[r2SCAN meta-GGA] Hf2O6Ti (P42/mnm): volume = 11.8 Å3/atom
[r2SCAN+U] schafarzikite-type NiO4Sb2: volume = 15.1 Å3/atom; vs observed: volume 14.79 Å³/atom (diffraction)
[r2SCAN meta-GGA] CaO6RhSr3 (R-3c): bulk modulus B_0 = 112 GPa
[r2SCAN, harmonic] N4Y3Zr2 (C2/m): lowest optical phonon frequency ω_opt(Γ) in r2SCAN (< 0 if imaginary) = 140 cm⁻¹, highest zone-centre mode frequency from r²SCAN, neglecting LO–TO splitting = 527 cm⁻¹, min. cell-doubling phonon freq. (r2SCAN, imaginary as negative) = 79 cm⁻¹, r2SCAN imaginary soft-mode frequency (most negative value, 0 if none) = 0 cm⁻¹, highest r2SCAN phonon frequency = 530 cm⁻¹, mean phonon wavenumber at the r²SCAN level = 293 cm⁻¹